1. SrSnO3 (Imma), +2% biaxial strain in the (100) plane, other dimensions held: DFT-PBEsol conduction-band effective mass 0.34 m₀
2. A15 NiV3, under uniaxial strain of -3% in the [111] direction, other dimensions fixed: MEAM (force field) energy difference ΔE with respect to the unstrained lattice 8.980 meV/atom, uniaxial stress (tension positive) -7.453 GPa
3. C2N2S3 (Pnma, No. 62): rVV10 (remark: doubtful: it relaxed to a cell whose proportions differ from the given one's by over 8%) conduction-band effective mass 0.78 m₀
4. FeRuBa2O6 (Fm-3m, No. 225): hybrid DFT (HSE06) (remark: doubtful: it includes the strain energy of another functional's geometry) ΔE_f -2.08 eV atom⁻¹
5. Ga2YbP2 (P-3m1, No. 164): mBEEF D(E) averaged from about 0.2 eV below to about 0.2 eV above E_F 0.248 states/eV per atom
6. BiBr3 (P2_1/c, No. 14), uniaxially strained by -1% along [010]: vdW-DF2 computed band gap 2.46 eV
7. hawleyite (CdS), uniaxially strained by +1% along [110]: DFT (r2SCAN) computed E_g^dir 1.511 eV; vs experiment: unstrained CdS (zincblende, F-43m): band gap = 2.4 eV (300 K, direct)
8. TaMg2N3 (C2/c, No. 15), uniaxially strained by -0.75% along [010]: DFT-PBEsol harmonic mean of the directional hole effective masses 0.589 m₀, energy difference ΔE with respect to the unstrained lattice 0.233 meV/atom, uniaxial stress (tension positive) -0.747 GPa
9. CuRu3Ti4 (Fmmm, No. 69): DFT-PBEsol mean atomic volume 14.1 Å³/atom
10. Sr3Sc2O6 (I4/mmm), +6.75% shear strain between [100] and [001]: RS-DDH computed E_g^dir 4.781 eV
11. Re7V2 (P-3m1, No. 164), (0001) plane strained biaxially by -0.8%: MS0 computed band gap 0.00 eV
12. Pb5Se4Te (P-6m2, No. 187): PET-OMat-S (machine-learned potential) bulk modulus 36 GPa
13. SbSeBr (P6_3mc, No. 186), at the lattice parameters of SbSeCl: rev-vdW-DF2 shear modulus (VRH average) 17.96 GPa, Hill Young's modulus E_H 46.66 GPa, c11 64.49 GPa, c12 31.02 GPa, c13 26.65 GPa
14. PbSrCu2Lu2S6 (Amm2, No. 38), uniaxially strained by +0.75% along [100]: DFT-PBEsol mean atomic volume 20.3 Å³/atom
15. In2AgAuNi (P3m1, No. 156): PET-OMat-S (machine-learned potential) (remark: without LO-TO splitting) highest phonon wavenumber at q = 0 (without LO–TO splitting) 192 cm-1
16. Lu2Si2O7 (C2/m, No. 12), pressurized to 4.5 GPa: DFT (LDA) computed E_g^dir 4.597 eV; vs experiment: Lu2Si2O7 (C2/m) at ambient pressure: optical gap = 7.15 eV (10 K, exciton peak in synchrotron VUV luminescence excitation)
17. Al2Ga2AsSb3 (Fmm2, No. 42), Aem2 ordering: DFT (r2SCAN) mean atomic volume 27.5 Å³/atom
18. Heusler Co2MnGe: r2SCAN-L net magnetic moment μ 1.25 μB per atom; vs experiment: saturation moment per atom = 1.28 μB
19. In3Al2P2N2As (Pm), +2% uniaxial strain along [001]: DFT-PBEsol mean atomic volume 19.5 Å³/atom
20. AgIn2Sb (Amm2, No. 38): hybrid DFT (HSE06) (remark: doubtful: it includes the strain energy of another functional's geometry) ΔE_f 0.04 eV atom⁻¹
21. TeSe3O8 (Pm, No. 6), uniaxially strained by +2% along [010]: HSE06+D3(BJ) photon energy at which the absorption coefficient reaches 10 μm⁻¹ 5.137 eV, reflectance (589 nm) 12.35 %, n(589 nm) 2.084, absorption index k at 589 nm 0.000, n(193 nm) 2.473, absorption index k at 193 nm 1.271
22. In3AuSr (I4mm, No. 107): DFT-PBEsol D(E) averaged from about 0.2 eV below to about 0.2 eV above E_F 0.391 states/eV per atom
23. Pb2SeTe (Pmn2_1, No. 31): hybrid DFT (HSE06) computed E_g^dir 0.891 eV; vs experiment: PbSe0.5Te0.5 (alloy, Fm-3m): band gap = 0.3 eV (300 K, optical gap)
24. CuV5 (P4/mmm, No. 123): DFT-PBEsol bulk modulus 192 GPa